Calculated properties

Formula  Space group  Case  Functional  Remark  Result  experiment
α-quartz SiO2  -  silicon vacancy, overall spin moment 0 μB when the defect charge is -2, 1 μB when it is -3  HSE  an unsure charge correction  transition level above valence band (-2/-3) 5.38 eV; transition level below conduction band (-2/-3) 2.44 eV  -
gaseous Cu(NH2)2  -  name: diamidocopper  ωB97M-V//ωB97X-D3(BJ)  spin-contaminated  change in the cation's energy on relaxing from the neutral's geometry (the cation is rearranged) -0.68 eV  -
adsorbed SiBr4 on a fluorinated α-Al2O3 (0001) surface carrying 15.3 bridging F atoms per nm²  -  non-dissociative adsorption, θ = 0.73 nm⁻²  RPBE-D3//r2SCAN+rVV10  not checked against measurements  adsorption energy (negative if bound) -0.40 eV  -
2H-MoS2 (P63/mmc) doped on the Mo site to Ta/(Ta + Mo) = 12.5% (2.3×10²¹ cm⁻³)  -  neutral dopants periodically arranged in the layered bulk, cell fixed to the undoped r2SCAN+rVV10 one, spin-orbit interaction omitted  LAK on r2SCAN+rVV10 geometries  not checked against measurements; the band is ill-defined at some k-points  band velocity relative to the undoped band's (corrected for the array's band folding, at the Fermi surface) 1.04; spectral weight kept by the unfolded band (at the Fermi surface) 78 %; share of the band on Ta (at the Fermi surface) 3.6 %; share of the band on the replaced atom before doping (at the Fermi surface) 7.9 %  -
TiN(001)/amorphous HfO2/TiN(001)  -  O atom (bonded to 4 Hf at 2.04 to 2.83 Å; 2.6 Å from the defect's centre; 4.5 Å into the amorphous HfO2 from the electrode's outer plane) at an O vacancy (4.3 Å into the amorphous HfO2 from the electrode's outer plane) in a stack  r2SCAN ΔSCF  atoms' shifts narrowly missed their lab check; one small model of the interface; the stack has a lower, rebuilt form; the shift's zero is unsure by a few tenths of an eV  core-level O 1s binding-energy shift (relative to the mean line 3 to 5.5 Å from the metal in the amorphous HfO2 without the defect) -0.16 eV  -
amorphous InGaZnO4 of low density (5.24 g/cm³)  -  In atom (neighbours O at 2.05, 2.09, 2.10 and 2.16 Å; H at 1.97 Å; nearest metal Ga at 2.94 Å; 1.97 Å from the defect) at an O vacancy holding one H (charge 0; as H on metal; the missing O was bonded to 1 Ga and 2 Zn; nearest metals Ga at 1.7 Å, Zn at 1.8 Å, Zn at 1.8 Å, In at 3.1 Å and Zn at 3.5 Å)  LAK on r2SCAN geometries  not checked against measurements; a learned potential made the glass; it may ionize in a larger cell; the isotropic part lacks core polarization; this form is never the stable one in HSE06  isotropic ¹¹⁵In hyperfine coupling 407 MHz; principal ¹¹⁵In hyperfine value (smallest in size) 384 MHz; principal ¹¹⁵In hyperfine value (middle in size) 386 MHz; principal ¹¹⁵In hyperfine value (largest in size) 452 MHz  -
aqueous conversion of [Al(C6H6NO6)(H2O)2] (octahedral, singlet, ligand bound by 1 amine N and 3 carboxyl O) to [Al(C6H6NO6)(H2O)] (trigonal bipyramidal, singlet, ligand bound by 1 amine N and 3 carboxyl O)  -  balanced by liquid water; ligand, in any protonation state: nitrilotriacetate  ωB97M-V/SMD//B3LYP-D4 with no outer waters  not checked against measurements  standard Gibbs energy change at 25 °C 17.8 kJ/mol  -
vapor-phase elimination of atomic F from CH2FCHF2 to give CH2FCHF  -  parent molecule: 1,1,2-trifluoroethane  PBE0-D3(BJ)//ωB97X-D3(BJ)  not checked against measurements  bond dissociation energy at 0 K 4.90 eV  -
gas-phase dissociation SiMe2Br⁻ → SiMeBr⁻ + CH3  -  -  ωB97M-V//ωB97X-D3(BJ)  not checked against measurements  dissociation energy at 0 K 3.14 eV  -
a Si dangling bond (backed by two Si and one O) near the interface of HfO2/SiO2 on Si(001)  -  0.5 Å into the Si from interface 4, the lower (001) face of Si against SiO2, total charge 0, reaction: Si-H → bare Si + H on a nearby anion  r²SCAN  one path at one site in one model; the end is hardly a minimum; the products have a lower arrangement; only H's modes are counted, with one too many at the saddle; the same calculation in HSE06 missed its lab check  zero-point correction to the forward barrier (with hydrogen) -0.025 eV; zero-point correction to the forward barrier (with deuterium) -0.017 eV; zero-point correction to the reverse barrier (with hydrogen) -0.051 eV; zero-point correction to the reverse barrier (with deuterium) -0.036 eV; zero-point correction to the reaction energy (with hydrogen) 0.027 eV; zero-point correction to the reaction energy (with deuterium) 0.019 eV  -
β′-MoO3  P21/c  -  rev-vdW-DF2  -  volume 13 Å³/atom  volume = 13.34 Å³/atom (diffraction)
amorphous phase of In-Ga-Zn-O with 4:1:1 cation stoichiometry  -  O atom (of those within 4 Å) whose 1s level changes most at an O vacancy (charge +2)  r2SCAN with a full core hole  such values missed their lab check; a learned potential made the glass; some sites include a lasting rearrangement of the glass  onset of the O K-edge absorption (where the cross-section reaches 0.25 Mb, with 1 eV broadening, calibrated to ZnO's measured peak, mean over 16 sites) 531.44 eV; onset of the O K-edge absorption (where the cross-section reaches 0.25 Mb, with 1 eV broadening, calibrated to ZnO's measured peak, lowest of 16 sites) 530.23 eV; onset of the O K-edge absorption (where the cross-section reaches 0.25 Mb, with 1 eV broadening, calibrated to ZnO's measured peak, highest of 16 sites) 532.31 eV; scatter (1σ) of the onset of the O K-edge absorption (over 16 sites) 0.56 eV; onset of the O K-edge absorption (where the cross-section reaches 0.25 Mb, with 1 eV broadening, calibrated to ZnO's measured peak, mean over the 3 sites where it's bonded to 2 In and 1 Ga) 531.78 eV; onset of the O K-edge absorption (where the cross-section reaches 0.25 Mb, with 1 eV broadening, calibrated to ZnO's measured peak, mean over the 3 sites where it's bonded to 2 In, 1 Ga and 1 Zn) 531.46 eV  -
monoclinic ZrO2  -  zirconium-site silicon, net magnetization 1 μB (q = +1), 0 μB (q = 0), metastable geometry for q = 0  HSE  it has rearranged away from the named sites  mass-weighted displacement ΔQ between the charge states (+1/0) 2.91 amu^½ Å; largest displacement of an atom between the charge states (+1/0) 0.22 Å  -
wurtzite-type GaN with erbium substituted on 50% of the cation sites  -  0 GPa, Ga24Er24N48 quasirandom supercell, single configuration  r2SCAN+rVV10  this method missed its lab check  optical permittivity perpendicular to c 6.04; optical permittivity along c 6.18  -
one W atom on substrate-free monolayer 1H-WSe2 with an isolated O_Se point defect in the top Se sublayer  -  -  rev-vdW-DF2 on r2SCAN+rVV10 geometries  not checked against measurements; the top is a crossing of two electronic states; a trap on the path costs more to leave; from below, a trap on the path costs more to leave; assumes that the spin changes freely  barrier to pass through the sheet from where it lands (from above) 1.65 eV  -
amorphous phase of In-Ga-Zn-O with 1:3:6 cation stoichiometry  -  O atom (bonded to 1 In and 3 Zn; 2.82 Å from the defect) at an O vacancy holding one H (charge -1; as H on metal; the missing O was bonded to 2 Ga and 1 Zn; nearest metals Ga at 1.8 Å, Zn at 2.0 Å, Ga at 2.4 Å, Zn at 2.5 Å and Zn at 3.1 Å)  r²SCAN  such values missed their lab check; a learned potential made the glass; it may ionize in a larger cell; metals trap two of the electrons, and in HSE06 such forms are almost never as stable as charge +1  quadrupole coupling C_Q of ¹⁷O 2.06 MHz; field-gradient asymmetry η 0.13  -
Cu2O(100) with 5.6 bridging OH per 100 Å² (model for the native oxide on copper)  -  reaction C4H9S* + H2 → BuSH + H* at a full inhibitor layer of butanethiol (bound by BuSH + OH* → C4H9S* + H2O; 5.6 per nm²), 1.43 nm² supercell, gas pressure 10 Pa  transition-state theory on HSE06-D3(BJ)//r2SCAN+rVV10  r2SCAN+rVV10 missed its lab check on layers' densities and losses; a higher saddle may lie on the way  log10 of the net rate per site in s⁻¹, ignoring competing reactions (150 °C) -18.6; log10 of the net rate per site in s⁻¹, ignoring competing reactions (250 °C) -14.4; log10 of the net rate per site in s⁻¹, ignoring competing reactions (350 °C) -11.6; log10 of the net rate per site in s⁻¹, ignoring competing reactions (450 °C) -9.5  -
polar orthorhombic (Pca21) Hf0.5Zr0.5O2 with La on 18.8% of the cation sites and compensating vacancies on 4.69% of the O sites  -  unstressed, one Hf13Zr13La6O61 special quasi-random structure, single-domain, long axis labelled 1, positive 3 along the polarization relative to the fluorite parent phase  HSE  not checked against measurements; the polar phase is strongly distorted  elastic constant C44 73 GPa; elastic constant C55 60 GPa; elastic constant C66 76 GPa  -
polar orthorhombic (Pca21) ZrO2 with Zn on 3.12% of the cation sites and compensating vacancies on 1.56% of the O sites  -  (111) film, biaxial strain ε = 0%, one quasi-random cation arrangement in a Zr31ZnO63 cell  r2SCAN+rVV10  not checked against measurements  lattice constant a 5.270 Å; lattice constant b 5.062 Å; lattice constant c 5.092 Å  -
SiHI2 adsorbed on Ni/Si-terminated NiSi(111) precovered with 2.6 Si per nm²  -  1.16 nm² cell  rev-vdW-DF2  this method missed its lab check on clean surfaces; an adsorbed state may be short-lived  change in adsorption energy from the clean surface (positive if weaker) 0.45 eV  -
the gas-phase ion-pair formation e⁻ + nHexNH2 → CH3CH2CH2CH2CH2CH2⁺ (rearranged) + NH2⁻ + e⁻  -  parent molecule: hexylamine  B2GP-PLYP-D3(BJ)//ωB97X-D3(BJ)  not checked against measurements  thermochemical threshold energy at 0 K 9.72 eV  -
nitrided SiO2 on 4H-SiC(11-20)  -  Si atom (bonded to 1 N at 1.88 Å and 2 C at 2.03 to 2.05 Å; 0.0 Å from the defect's centre; 0.4 Å into the 4H-SiC from the interface) at a Si dangling bond (backed by two C and one N) (charge -1; 0.4 Å into the 4H-SiC from the interface) in a stack  HSE06 ΔSCF  atoms' shifts narrowly missed their lab check; one small model of the interface; the frozen core made Si's shifts 12% too large in test molecules  core-level Si 2p binding-energy shift (relative to the same atom without the defect) -2.10 eV  -
gas-phase reaction Ti(NMe2)4 + HF → TiF(NMe2)3 + HNMe2  -  -  ωB97M-V//PBE0-D3(BJ)  not checked against measurements; the reactants first form a complex; the barrier from the reactants' complex may be much higher  activation enthalpy at 298 K (one step, from separated reactants) -38.9 kJ/mol; Gibbs energy of activation at 298 K and 1 bar (one step, from separated reactants) 6 kJ/mol; Gibbs energy of activation at 500 K and 1 bar (one step, from separated reactants) 36 kJ/mol; Gibbs energy of activation at 700 K and 1 bar (one step, from separated reactants) 66 kJ/mol  -
interstitial Cl in amorphous In-Ga-O with an In/Ga atomic ratio of 3/1  -  at a site where it relaxes in charge state -1 to a chloride ion with Cl–In bond lengths of 2.43, 2.67 and 2.69 Å, Fermi level at the CBM, relative to ½Cl2  r²SCAN  a learned potential made the glass; not checked against measurements; one site in one model; includes a lasting rearrangement of the glass  formation energy (charge -1) 0.17 eV  -